Simulation summary

Q: What does r2SCAN+rVV10 give for CsMn2AsPo [C2/m]?
A: The largest atomic moment is 4.08 μB, the magnetisation is 0.00 T and the lead of parallel spins over the best other order is -354 meV per magnetic atom.

Q: What does r2SCAN+rVV10 give for the strontium zinc antimonide SrZnSb2 [Pnma]?
A: The volume is 27.6 Å³ per atom.
Experiment gives it a volume of 28.08 Å³/atom (diffraction).